At the DFT (PBEsol) level, HfVO4 (Pc) shows a mean distance from the V site to its 5 nearest neighbours of 1.897 Å.
At the MACE-MPA-0 (machine-learned potential) level, Sr2LuNbO6 (Amm2) (remark: without LO-TO splitting) shows a highest zone-center phonon of 776 cm⁻¹.
According to DFT (PBE), hcp yttrium (P6_3/mmc) (pressure: 4 GPa) has a volume of 30.1 Å³ per atom. Experiment gives Y (P63/mmc) at ambient pressure a volume of 33.01 Å³/atom (diffraction).
At the rSCAN level, zinc-blende Si0.5Sn0.5 (+1% strain applied along the [111] axis) shows a calculated band gap of 0.65 eV.
At the PET-OMat-S (machine-learned potential) level, In2GaAlP4 (Cm) shows a formation energy of -0.36 eV per atom.
According to HSE06@PBE, ordered AlAs0.75Sb0.25 (Cm) ((010) in-plane biaxial strain of -0.5%) has a calculated smallest direct gap of 1.706 eV.
At the DFT (PBE) level, GaAlAsSb (R3m) ((10-10) in-plane biaxial strain of +1%) shows a volume of 27.3 Å³ per atom.
At the PET-MAD-S 1.6 (machine-learned potential) level, ZrTi5 (P-6m2) (+1% strain applied along the [11-20] axis) shows a volume of 18.5 Å³ per atom.
According to DFT (PBEsol), Ca3BN3 (P4/mmm) (+0.75% strain applied along the [100] axis) has a calculated smallest direct gap of 0.469 eV.
According to DFT (PBE), SrTiO3 (strontium titanium oxide) (Amm2) ((010) in-plane biaxial strain of +1%) has a volume of 12.5 Å³ per atom. In experiments on unstrained SrTiO3 (Pm-3m), the volume is 11.91 Å³/atom (diffraction).
At the revPBE level, a sheet of InSbSeTe2 (+6% biaxial strain in its plane) shows a hole mass (harmonic mean over directions) of 0.794 m_e, an energy relative to the unstrained cell of 49.61 meV/atom and a mean in-plane stress, positive in tension of 3.565 N/m.
According to GW (G₀W₀@PBE), HfZrS4 (P-3m1) (at 4 GPa) has a calculated band gap of 1.06 eV.
According to PBE+D3(BJ), Zr4S3Se4Te (Cm) has a formation energy of -1.25 eV per atom.
According to DFT (PBE), Ag2TaNbO6 (R-3) has a density of 7.828 g/cm³, a mean distance to the nearest neighbour of 2.095 Å, a lattice constant a of 5.557 Å, a lattice constant c of 13.94 Å and a mean distance from the Ag site to its 3 nearest neighbours of 2.446 Å.
According to GFN1-xTB (tight binding), Ge7C (R3) (remark: without LO-TO splitting) has a highest zone-center phonon of 482 cm⁻¹.
At the DFT (PBEsol) level, LiFeP (P4/nmm) (-3% strain applied along the [001] axis) shows a density of states within about 0.2 eV of the Fermi level of 0.512 states/eV per atom, an energy relative to the unstrained cell of 4.238 meV/atom and a uniaxial stress, positive in tension of -3.443 GPa.
According to PET-OMAD-S (machine-learned potential), SnTe (Pm-3m) has an elastic Debye temperature of 121.7 K. When SnTe (phase not stated) is measured, the Debye temperature is 132 K (85 to 250 K, from Mössbauer recoil-free fraction, Mössbauer effect).
At the DFT (r2SCAN) level, Y2TaNbO8 (C2) (+1.5% strain applied along the [010] axis) shows a volume of 12.4 Å³ per atom.
At the MACE-MPA-0 (machine-learned potential) level, cubic perovskite cesium magnesium fluoride (+3% strain applied along the [111] axis) shows a volume of 15.6 Å³ per atom.
At the DFT (r2SCAN) level, Sc3CoC4 (Immm) (-3% strain applied along the [100] axis) shows a density of states within about 0.2 eV of the Fermi level of 0.355 states/eV per atom, an energy relative to the unstrained cell of 8.623 meV/atom and a uniaxial stress, positive in tension of -7.969 GPa.
At the MACE-MPA-0 (machine-learned potential) level, cubic BaTiO3 (Pm-3m) shows a bulk modulus of 172 GPa. When it is measured, the bulk modulus is 200 GPa (cubic perovskite).
According to DFT (PBEsol), SnSi3O8 (C2/m) (at 9 GPa) has a volume of 8.6 Å³ per atom.
According to DFT (PBEsol), GaBP2 (P3m1) (remark: doubtful: the gap is so narrow that the bands may be inverted) has an electron effective mass of 0.32 electron masses.
At the MACE-MPA-0 (machine-learned potential) level, ordered Zr0.6Hf0.4O2 (C2/m) shows a formation energy of -3.53 eV per atom.